- AgZn2BO4 (I-42m): DFT-HSE06 optical dielectric constant 3.92, RI 1.98, optical birefringence 0.040, sub-bandgap reflectance 0.108, high-frequency polarizability α_∞ 9.77 Å³ per formula unit
- Bi2OS2 (Cmc2_1, no. 36): DFT-r2SCAN optical dielectric constant 9.94, ionic contribution to the dielectric constant 55.1, RI 3.15, optical birefringence 0.443, sub-bandgap reflectance 0.269, high-frequency polarizability α_∞ 20.3 Å³ per formula unit
- In3SbSe6 (P2_1/m, no. 11): DFT-HSE06 optical dielectric constant 11.8, RI 3.44, optical birefringence 0.526, sub-bandgap reflectance 0.302, high-frequency polarizability α_∞ 48.2 Å³ per formula unit
- Y2SeS2 (Immm, no. 71): r2SCAN and r2SCAN+rVV10 optical dielectric constant 5.68, ionic contribution to the dielectric constant 7.41, RI 2.38, optical birefringence 0.134, sub-bandgap reflectance 0.167, high-frequency polarizability α_∞ 19.8 Å³ per formula unit
- CdMg5S6 (C2/m, no. 12): DFT-r2SCAN optical dielectric constant 5.28, ionic contribution to the dielectric constant 11.4, RI 2.30, optical birefringence 0.005, sub-bandgap reflectance 0.155, high-frequency polarizability α_∞ 30.5 Å³ per formula unit
- monoclinic potassium yttrium double tungstate: DFT-r2SCAN optical dielectric constant 4.02, ionic contribution to the dielectric constant 8.66, RI 2.01, optical birefringence 0.075, sub-bandgap reflectance 0.112, high-frequency polarizability α_∞ 18.9 Å³ per formula unit; vs measured: refractive index 2.053 (at 1060 nm, greatest principal value, Sellmeier fit to minimum-deviation measurements)
- TaLi4N3 (Ibca, no. 73): DFT-r2SCAN optical dielectric constant 4.79, ionic contribution to the dielectric constant 5.18, RI 2.19, optical birefringence 0.093, sub-bandgap reflectance 0.139, high-frequency polarizability α_∞ 11.1 Å³ per formula unit
- strontium tantalum oxynitride (Ima2, no. 46): DFT-HSE06 optical dielectric constant 6.10, RI 2.47, optical birefringence 0.521, sub-bandgap reflectance 0.180, high-frequency polarizability α_∞ 9.84 Å³ per formula unit